Computed values

compound & space group & case & experimental value & method & mean atomic volume [Å³ per atom] \\
\hline
FeVSi$_{22}$O$_{48}$ & P1, #1 & - & - & DFT (r2SCAN) & 13 \\
Sm$_4$Re$_3$Al$_5$ & C2, #5 & no spin & - & DFT (r2SCAN) & 20 \\
Ir2SnSb2 & P63/mmc & - & - & DFT (r2SCAN) & 21 \\
HfNi$_4$As$_2$ & P4$_2$/mnm, #136 & - & - & DFT (r2SCAN) & 13 \\
Ti$_5$Pt$_2$C$_4$ & R$\bar{3}$m, #166 & - & - & DFT (r2SCAN) & 12 \\
ThMo$_2$O$_8$ & P2$_1$2$_1$2$_1$, #19 & - & ThMo2O8 (Pbca): volume 16.53 Å³/atom (diffraction) & DFT (r2SCAN) & 17 \\
LaInN$_2$ & Pmc2$_1$, #26 & - & - & hybrid DFT (HSE06) & 18 \\
CuInHfS$_4$ & Imma, #74 & - & - & r²SCAN+rVV10 & 20 \\